DFT results

Calculations on HfZr3S8 [R-3m, #166] with DFT-LDA yield a reciprocal of the direction-averaged inverse hole effective mass of 0.641 m₀, a Hill shear modulus of 19.51 GPa, a VRH Young's modulus of 50.57 GPa, a single-crystal elastic constant C11 of 146.5 GPa and a single-crystal elastic constant C12 of 31.08 GPa. Calculations on the (010) surface of HfW2RuO8 [Cmm2] (10.3 Å film) with r2SCAN+rVV10 yield a theoretical energy band gap of 0.00 eV. With r2SCAN meta-GGA, we obtain for substitutional Bi on the Mn site (site 1 of 2) in Cs2Mn3Se4 [Ibam, #72] (1 out of 12) (remark: not the ground state) a net spin magnetisation per cell of 54 Bohr magnetons and a largest local spin magnetic moment μ_spin of 4.530 Bohr magnetons. With mBEEF, we obtain for substitutional Co on the Ag site in Ag2CdSnS3Se [Cm, #8] (1 out of 8) (remark: doubtful: the moment doesn't fit the electron count, so bands are partly filled on this k-mesh) a theoretical maximum bandgap in the neighbourhood of the Fermi energy of 0.330 eV and a theoretical energy separation between the highest filled and lowest empty states of 0.000 eV. Calculations on Ba3LiZn2Cd3Ga6 [C2] with optB88-vdW (remark: doubtful: it includes the strain energy of another functional's geometry) yield a formation energy of -0.41 eV atom⁻¹. With HISS, we obtain for Ag substituting for Si (site 2 of 3) in orthorhombic BaSi2 [Pnma] (1 in 16) (remark: doubtful: the cell isn't fully relaxed) a theoretical maximum bandgap in the neighbourhood of the Fermi energy of 0.267 eV, a theoretical energy separation between the highest filled and lowest empty states of 0.000 eV, a net spin magnetisation per cell of 1 Bohr magnetons and a largest local spin magnetic moment μ_spin of 0.106 Bohr magnetons. When undoped BaSi2 (orthorhombic, BaSi2 type, Pnma) is measured, the band gap is 1.3 eV (300 K, indirect; one of two listed values). With DFT (PBEsol), we obtain for the (110) surface of KAuC2 [P4/mmm] (6.0 Å film) a surface energy per unit area of 0.14 J/m^2. With HSE06 hybrid DFT, we obtain for Co2NiCu [R3m, #160] (remark: doubtful: it includes the strain energy of another functional's geometry) a formation energy of 0.05 eV atom⁻¹. With GAM, we obtain for substitutional Sn on the Al site (next to 6 Al, 4 Co and 4 Ni) in RuCoNiAl3 [P4mm, #99] (1 out of 12) a DOS within ~0.4 eV of E_F of 0.487 states/eV per atom, a spin polarization near the Fermi level of 0.30 %, a net spin magnetisation per cell of 1.124 Bohr magnetons and a largest local spin magnetic moment μ_spin of 0.405 Bohr magnetons. Calculations on a (10-10) slab of Co5Ni [P-62m, #189] (11.1-Å-thick slab) with r2SCAN meta-GGA yield a vacuum work function of 4.39 eV. With optB88-vdW, we obtain for BaMo3Te3 [P6_3/m, #176] a formation energy of -0.58 eV atom⁻¹. Calculations on a neutral native O interstitial in Na3POS3 (sodium trithiophosphate) [Cmc2_1, #36] (calculated in a cell of 32 atoms) with revPBE0 yield a theoretical maximum bandgap in the neighbourhood of the Fermi energy of 5.007 eV and a theoretical energy separation between the highest filled and lowest empty states of 5.007 eV. Calculations on RuAl2 [I4/mmm] with MACE-MPA-0+D3(BJ) (machine-learned potential) yield an average volume per atom of 13.4 Å³ per atom. Calculations on a (10-10) slab of Ti3Ir2In3 [P-62m, #189] (12.6-Å-thick slab) with DFT (PBEsol) yield a surface energy per unit area of 1.99 J/m^2. Calculations on Sc substituting for Ta (7-fold site) in Ta3B4 [Immm] (1 in 15) with r2SCAN meta-GGA yield an a-axis length of 3.129 Å, a cell parameter along the b axis of 3.300 Å, a cell parameter along the c axis of 14.03 Å, a mean distance between the dopant and its 7 nearest neighbours of 2.420 Å and a relative change in volume per atom of 0.440 %. Calculations on a neutral Mo vacancy (next to 12 Fe, 3 Mo and 1 Sc) in ScMo3Fe8 [P3m1] (36-atom cell) with r2SCAN meta-GGA (remark: doubtful) yield a DOS within ~0.4 eV of E_F of 0.825 states/eV per atom, a spin polarization near the Fermi level of 12.43 %, a net spin magnetisation per cell of 53.7 Bohr magnetons and a largest local spin magnetic moment μ_spin of 2.692 Bohr magnetons. Calculations on a (100) slab of LaZnNiGe2 [I-4m2, #119] (8.3-Å-thick slab) with r2SCAN+rVV10 yield a DOS within ~0.2 eV of E_F of 0.528 states/eV per atom. With r2SCAN+D3(BJ)-ATM, we obtain for a neutral Y interstitial in Y3Pt4Ge4 [C2/m] (33-atom cell) a DOS within ~0.4 eV of E_F of 0.351 states/eV per atom. With HSE06 hybrid DFT, we obtain for a (10-10) slab of NbV2 [P6_3/mmc, #194] (4.4-Å-thick slab) (remark: doubtful: it includes the strain energy of another functional's geometry) a surface energy per unit area of 2.93 J/m^2. Calculations on the (100) surface of WTiO4 [P21212] (4.6 Å film) with DFT (PBEsol) yield a surface energy per unit area of 1.31 J/m^2. With MACE-MPA-0 (machine-learned potential), we obtain for ZrGeO4 [P21/c] an average volume per atom of 11.4 Å³ per atom. Measurements on ZrGeO4 (I41/a) find a volume of 10.41 Å³/atom (diffraction). With HSE06 hybrid DFT, we obtain for FeCo2Ge2 [Pmma, #51] a DOS within ~0.4 eV of E_F of 0.253 states/eV per atom, a spin polarization near the Fermi level of -0.17 % and a largest local spin magnetic moment μ_spin of 3.145 Bohr magnetons. With DFT (PBEsol), we obtain for a (101) slab of Li6S2Se [I4/mmm, #139] (7.9-Å-thick slab) an ionisation energy of 5.03 eV. Calculations on a (11-20) slab of Zr3N4 (zirconium(IV) nitride) [R-3m, #166] (8.5-Å-thick slab) with HISS yield an ionisation energy of 3.97 eV. Calculations on a neutral Ca monovacancy in CaMgP [I4/mmm, #139] (30-atom cell, chemical potentials of the pure elements) with r2SCAN meta-GGA yield an E_form of 2.67 eV. With r2SCAN meta-GGA, we obtain for substitutional Hg on the Ga site in LaAuGa2Al4 [P4/mmm, #123] (1 out of 8) a DOS within ~0.4 eV of E_F of 0.219 states/eV per atom. Calculations on Ca7MgC16 [Fmmm, #69] with HSE06 hybrid DFT yield a formation energy of 0.04 eV atom⁻¹. Calculations on SnGe14Si [R3m, #160] with HSE06 hybrid DFT yield a theoretical energy separation between the highest filled and lowest empty states of 0.151 eV. With DFT (PBEsol), we obtain for a neutral Mo monovacancy (site 2 of 8) in WMo9Ge4Si2 [P1, #1] (32-atom cell, chemical potentials of the pure elements) an E_form of 1.37 eV. Calculations on Na2BaSrB2O6 [Cm, #8] with DFT (PBEsol) yield a theoretical energy band gap of 3.73 eV. With r2SCAN meta-GGA, we obtain for a (010) slab of Sc3As2S [Immm, #71] (5.3-Å-thick slab) a surface energy per unit area of 0.71 J/m^2. Calculations on a neutral Cl monovacancy (site 1 of 2) in Ag2PbSnCl6 [R3, #146] (calculated in a cell of 30 atoms) with DFT-LDA yield a theoretical maximum bandgap in the neighbourhood of the Fermi energy of 1.412 eV and a theoretical energy separation between the highest filled and lowest empty states of 0.098 eV.